First-principles data

Task: estimate the PET-OMAD-S (machine-learned potential) result for Be2CdHgSe4 (I-42m, no. 121).
Answer: frequency of the lowest Γ-point optical mode (negative values denote imaginary frequencies) 53.52 cm-1

Q: What does SevenNet-l3i5 (machine-learned potential) give for La6SnPb2 (Amm2) (remark: doubtful)?
A: The frequency of the lowest Γ-point optical mode (negative values denote imaginary frequencies) is 34.56 cm-1.

Q: What does DFT (PBEsol) give for NbW4CrN6 (P-6m2, no. 187) (collinear AFM, moments changing sign from one (0001) plane to the next) (remark: doubtful: the cells may be in different spin or electronic states, so their differences needn't come from the stated change)?
A: The energy relative to the FM-initialized state is 0.75 meV per Cr atom.

Q: What does r²SCAN+D3(BJ) give for θ-Al2Cu (I4/mcm, no. 140)?
A: The volume is 14 Å³/atom.
When it is measured, the volume is 14.96 Å³/atom (diffraction).